Computed values

## InGaAl5As7 (Cm, #8), uniaxial strain ε = -1% along [010]
PBE results
volume: 24 Å³ per atom

## zincite (zinc oxide), at a pressure of 20 GPa
LDA results
volume: 10 Å³ per atom
expt.: ZnO (P63mc) at ambient pressure: volume = 11.90 Å³/atom (293 K, diffraction)

## TiCu (Amm2), -1% uniaxial strain along [100]
PBE results
volume: 15 Å³ per atom
expt.: unstrained TiCu (P4/mmm): volume = 14.08 Å³/atom (diffraction)

## CdZnSe2 (P3m1)
AM05 results
volume: 26 Å³ per atom

## ordered SnS0.5Te0.5 (P4/mmm, #123)
SevenNet-l3i5 (machine-learned potential) results
volume: 29 Å³ per atom

## lead bromide (P42/mnm, #136), (001) in-plane biaxial strain of +1%
MACE-MPA-0+D3(BJ) (machine-learned potential) results
volume: 38 Å³ per atom
expt.: unstrained PbBr2 (Pnma): volume = 30.34 Å³/atom (diffraction)

## Ba2Hf2SiCl5 (Immm)
vdW-DF2 results
remark: doubtful: it relaxed to a cell whose proportions differ from the given one's by over 8%
volume: 29 Å³ per atom

## Na5LiSe6 (Amm2, #38)
LDA results
remark: doubtful
volume: 23 Å³ per atom

## Hg2SSe (P-4m2)
r2SCAN results
remark: doubtful
volume: 28 Å³ per atom

## TaTiO4 (Cmmm, #65)
PBE results
volume: 11 Å³ per atom

## SnPbSi2Ge4 (Fmm2, #42)
GFN1-xTB (tight binding) results
volume: 27 Å³ per atom

## ordered Hf0.4Ti0.6N (R-3m, #166), uniaxial strain ε = -1% along [0001]
PET-OMAD-S (machine-learned potential) results
volume: 10 Å³ per atom

## antimony telluride (R-3m, #166), (0001) in-plane biaxial strain of +1%
r2SCAN+D3(BJ) results
volume: 33 Å³ per atom
expt.: unstrained Sb2Te3 (R-3m): volume = 31.24 Å³/atom (diffraction)

## ordered Hf0.25Zr0.75Si2 (Amm2, #38)
PBEsol results
volume: 16 Å³ per atom

## Sn2Ge2S7Se (P3m1, #156)
PBE+D3(BJ) results
volume: 21 Å³ per atom

## CuIn (R-3m), at 10 GPa
PET-MAD-S 1.6 (machine-learned potential) results
volume: 16 Å³ per atom

## K2TaBiO6 (P4/mmm, #123)
r2SCAN results
volume: 14 Å³ per atom

## Cs4RhCuC4 (P-3m1), +1.5% biaxial strain in the (11-20) plane
PBEsol results
volume: 28 Å³ per atom

## ThBi2 (P4/nmm, #129), at a pressure of 4 GPa
PET-OMat-S (machine-learned potential) results
volume: 31 Å³ per atom
expt.: ThBi2 (P4/nmm) at ambient pressure: volume = 31.27 Å³/atom (diffraction)

## NbP (P-6m2)
PBE results
volume: 16 Å³ per atom

## PbHgS2 (R3m, #160), at a pressure of 3 GPa
PET-MAD-S 1.6+D3(BJ) (machine-learned potential) results
volume: 23 Å³ per atom

## FeNiB2 (Pmn21, #31), (001) in-plane biaxial strain of +1%
PBEsol results
volume: 8 Å³ per atom

## W2Mo2S7Se (P3m1, #156), (0001) in-plane biaxial strain of +1%
PBE+D3(BJ) results
volume: 18 Å³ per atom

## SrRu2Mn2O9 (Cmcm)
PBE+U results
volume: 14 Å³ per atom